Computed values

| formula | space group | system | method | remark | result | measured |
|---|---|---|---|---|---|---|
| brownmillerite GaMnCa2O5 | Pnma | - | r²SCAN | the magnetic order is undecided | site magnetic moment (max.) 3.29 μB; magnetisation μ_0M 0.42 T; magnitude of the spin polarisation of the Fermi-level density of states 100 %; lowest energy among non-FM spin configurations, referenced to FM 4 meV per magnetic atom | - |
| AlTiIr2 | I4/mmm | - | r²SCAN | the magnetic order is undecided | site magnetic moment (max.) 0.31 μB; magnetisation μ_0M 0.16 T; magnitude of the spin polarisation of the Fermi-level density of states 0.00 %; lowest energy among non-FM spin configurations, referenced to FM 4 meV per magnetic atom | - |
| CdCu2SiSe2S2 | Pmn21 | temperature: 600, bands: hse06, carriers: holes, doping: 19 | phonons at Γ and the response to a field (r2SCAN) | - | static permittivity entered in the AMSET transport calculation 10.0; effective polar optical phonon energy 25 meV | - |
| Cd3PI2Cl | Pm | carriers: both | HSE06 with spin-orbit coupling where it matters | - | conduction-band effective mass 0.22 m_0 | - |
| WSrN3 | P1 | - | HSE06+D3 | - | mean atomic volume 13.8 A^3/atom | - |
| SnHgAg2Te4 | I-4 | gap: own, wavelength: 365, period: 100, width: 30, height: 150 | r2SCAN, with independent particles | - | film refractive index at 365 nm 2.88; imaginary refractive index k of the film at 365 nm 1.43 | - |
| Ag2GaTe3 | Cc | - | Boltzmann equation in r2SCAN+rVV10 | without scattering by electrons; metallic, and in good metals electrons carry most of the heat; the lattice part leaves out scattering by electrons, so may be too high | κ_lat anisotropy (most conductive over least conductive direction) at room temperature in r2SCAN with a dispersion correction 1.14; lowest directional κ_L at room temperature (r2SCAN+vdW) 1.48 W/(m K); orientation-averaged phonon thermal conductivity at room temperature from r²SCAN Boltzmann transport calculations 1.57 W/(m K) | - |
| VCa2Cl6 | C2/m | - | r2SCAN+U+rVV10 | the magnetic order is undecided | total magnetic moment per atom 0.33 μB per atom | - |
| Ta2N | P-3m1 | - | r²SCAN | - | formation energy -0.91 eV atom⁻¹ | Ta2N (phase not stated): formation enthalpy -65 kcal/mol (298 K) |
| In2S | P-3m1 | - | r2SCAN+rVV10 | - | modulus of rigidity 17 GPa; Young's modulus 45 GPa | - |
| langasite-type NbAl3Sr3Si2O14 | - | - | r2SCAN0, of the electrons alone, at long wavelengths | - | birefringence δ 0.029; refractive index 1.705 | - |
| gamma-FeO(OH) | Cmc21 | - | r2SCAN+U | - | mean atomic volume 9.3 A^3/atom | volume 9.31 Å³/atom (diffraction) |
| Ca3N | P63/mcm | - | PBEsol | - | density 1.96 g/cc; signed distance to the hull of all other phases (positive above) 18 meV/atom; D(E_F) 0.53 per eV per atom | - |
| Au2Ca(011) surface | Imma | - | r2SCAN+rVV10 | - | WF 3.83 eV | - |
| In3AgY4 | Im-3m | - | r²SCAN | - | phonon-limited resistivity at room temperature along the most conductive direction (r2SCAN) 46.26 uOhm cm; ratio of the largest to the smallest principal resistivity calculated with r2SCAN 1.00; ρ_ph(77 K) from Ziman's formula with r2SCAN 9.59 uOhm cm; temperature coefficient of the phonon-limited resistivity at room temperature in r2SCAN 0.345 % per K; r2SCAN Drude scattering time τ at room temperature 8.7 fs; intraband plasma energy at the r2SCAN level 3.49 eV | - |
| double perovskite TaAlCa2O6 | - | - | HSE06 | - | calculated energy gap 5.87 eV | - |
| Fe6Ge2B(10-10) surface | P-62m | - | r²SCAN | - | WF 4.63 eV | - |
| SrGaSn | P63/mmc | (10-12) surface | r²SCAN | - | WF 3.68 eV | - |
| CdSiAsP | Cc | - | HSE06 with spin-orbit coupling | - | E_g,dir − E_g (HSE06+SOC) 0.00 eV; HSE06 band gap reduction due to spin-orbit coupling 0.02 eV | - |
| Sc5SbSe4 | Immm | - | r²SCAN | - | formation energy -1.66 eV atom⁻¹ | - |
| NdS2 | P21/c | - | HSE06 | 4f levels left out | calculated smallest direct band-gap energy E_g,dir 1.69 eV; calculated band-gap energy (incl. SOC) 1.03 eV | - |
| IrYSi | Pnma | - | r²SCAN | - | density 9.56 g/cc; signed distance to the hull of all other phases (positive above) -23 meV/atom; cohesive energy 6.44 eV atom⁻¹; D(E_F) 0.33 per eV per atom | - |
| cubic SnSrO3 | - | - | r²SCAN | - | formation energy -2.45 eV atom⁻¹ | - |
| UMg2SrN4(113) surface | Fmm2 | - | r²SCAN | may be polar | surface formation energy 1.20 J/m² | - |